| formula | space group | method | remark | result | measured |
|---|---|---|---|---|---|
| Ni3Sn-type lanthanum trialuminide | P6_3/mmc | AM05 | - | a 6.597 Å; c 4.587 Å | a = 6.667, c = 4.616 Å (hexagonal, precipitate in Ti alloy) |
| RbH2PO4 | I-42d | HSE06+D3 | - | cell volume per atom 12.6 Å^3/atom | RbH2PO4 (Fdd2): volume = 13.04 Å³/atom (diffraction) |
| hexagonal GdAgGe | P-62m | DFT-LDA | in its own antiferromagnetic order | magnetic moment 0.00 μB/atom | - |
| alpha-manganese(II) molybdate | - | DFT (r2SCAN) | - | heat of formation -2.14 eV per atom | formation enthalpy = -284.8 kcal/mol, or -2.058 eV/atom (298 K, solution calorimetry) |